| formula | space group | method | remark | result | experimental value |
|---|---|---|---|---|---|
| cesium silver chloride CsAgCl2 | Cmcm | DFT-r2SCAN | - | volume 30.1 Å³ per atom | volume = 29.84 Å³/atom (diffraction) |
| ordered Rb0.5Li0.5Au2 | Cmmm | DFT-r2SCAN | - | calculated band gap 0.00 eV | - |
| lithium chromium tantalum oxide LiCrTaO4 | Imma | DFT-r2SCAN | - | energy of formation -2.52 eV per atom | - |
| TeS2 | C2 | r2SCAN+rVV10 | the crystal is unstable | energy given off on taking up O2 3.71 eV per molecule | - |
| GePH2 | C2 | DFT-r2SCAN | - | energy of formation 0.05 eV per atom | - |
| chromium titanium fluoride CrTiF6 | I4/mmm | r2SCAN+U | - | density 2.86 g/cm³; energy above competing phases 77 meV/atom | - |
| RbCuCl2F | I4/mcm | DFT-r2SCAN | - | density 3.66 g/cm³; energy above competing phases 24 meV/atom; cohesive energy 3.31 eV/atom | - |
| Cs3NiCl5 | I4/mcm | r2SCAN+U+rVV10 | - | volume 33.2 Å³ per atom | - |